Calculated properties

Crystal  Space group  System  Theory  Result  measured
Na2TaSbO6  R-3  -  PBE  lowest optical phonon at the zone centre (negative if imaginary) 80.32 cm⁻¹  -
HfTiO4 (hafnium titanate)  I-4m2  at 10 gigapascals  SevenNet-0 (machine-learned potential)  lowest optical phonon at the zone centre (negative if imaginary) -73.20 cm⁻¹  -
LiAsF6  R-3  on the lattice of LiPF6  PBEsol  lowest optical phonon at the zone centre (negative if imaginary) 118.7 cm⁻¹; mean electronic relative permittivity 2.141; long-wavelength refractive index (mean over directions) 1.463; birefringence (extraordinary less ordinary index) 0.002  -
ThTc2Si2  I4/mmm  -  PBEsol  lowest optical phonon at the zone centre (negative if imaginary) 94.73 cm⁻¹  -
α-germanium nitride  -  -  PBEsol  lowest optical phonon at the zone centre (negative if imaginary) 111.3 cm⁻¹; mean electronic relative permittivity 5.193; long-wavelength refractive index (mean over directions) 2.279; birefringence (extraordinary less ordinary index) -0.011  Ge3N4 (Fd-3m): refractive index = 2.4 (Brillouin scattering combined with laser ultrasonics)
trirutile lithium hexafluorotitanate  -  ε = -1.5% along [100], all other strain components zero  PBE  lowest optical phonon at the zone centre (negative if imaginary) 76.26 cm⁻¹; mean electronic relative permittivity 2.442; long-wavelength refractive index (mean over directions) 1.562  -
KHgBr3  R-3c  -  PET-OMat-S (machine-learned potential)  lowest optical phonon at the zone centre (negative if imaginary) -58.79 cm⁻¹  -
PdCo2  P-3m1  -  PBEsol  lowest optical phonon at the zone centre (negative if imaginary) 98.67 cm⁻¹  -
Au3Al2GaS6  Cm  -  PET-OMat-S (machine-learned potential)  lowest optical phonon at the zone centre (negative if imaginary) 28.14 cm⁻¹  -
NbWS4  P-6m2  +1% biaxial strain in the (0001) plane  GFN1-xTB (tight binding)  lowest optical phonon at the zone centre (negative if imaginary) 14.12 cm⁻¹  -
GaAlAsSb  P3m1  +0.8% biaxial strain in the (0001) plane  LDA  lowest optical phonon at the zone centre (negative if imaginary) 50.76 cm⁻¹  -
Zr2S3Se  P3m1  -  PBE+D3(BJ)  lowest optical phonon at the zone centre (negative if imaginary) 31.61 cm⁻¹  -
TaMo3  Pm-3m  -  EAM (force field)  lowest optical phonon at the zone centre (negative if imaginary) 122.7 cm⁻¹  -
NiZnGe2  P-3m1  keeping the NiZnSn2 lattice  PET-OMat-S (machine-learned potential)  lowest optical phonon at the zone centre (negative if imaginary) 31.25 cm⁻¹  -
CuAlSiSe4  I-4  -1.5% isotropic strain within the (001) plane  PET-OMat-S (machine-learned potential)  lowest optical phonon at the zone centre (negative if imaginary) 73.14 cm⁻¹  -
SnSSe  -  sheet  revPBE  lowest optical phonon at the zone centre (negative if imaginary) 64.35 cm⁻¹  -
In2AlN2Sb  Imm2  -  PET-OMat-S (machine-learned potential)  lowest optical phonon at the zone centre (negative if imaginary) 48.95 cm⁻¹  -
Si2GeSn  Pmm2  +3% isotropic strain within the (001) plane  PET-MAD-S 1.6 (machine-learned potential)  lowest optical phonon at the zone centre (negative if imaginary) 98.23 cm⁻¹  -
Ir2PdNiGe4  Pm  -  PET-OMat-S (machine-learned potential)  lowest optical phonon at the zone centre (negative if imaginary) 77.42 cm⁻¹  -
Mg2WGeO6  R3  -  PET-OMat-S (machine-learned potential)  lowest optical phonon at the zone centre (negative if imaginary) 94.62 cm⁻¹  -
Ni3MgO4  Pm-3n  -  PBE  lowest optical phonon at the zone centre (negative if imaginary) -195.7 cm⁻¹  -
TaSi2 (tantalum disilicide)  Fddd  -  PBE  lowest optical phonon at the zone centre (negative if imaginary) 139.9 cm⁻¹  -
ε-gallium telluride  P-6m2  -  PBE+D3(BJ)  lowest optical phonon at the zone centre (negative if imaginary) 20.20 cm⁻¹  -
CoCu2Sn  P4mm  -  PET-OMat-S (machine-learned potential)  lowest optical phonon at the zone centre (negative if imaginary) 99.60 cm⁻¹  -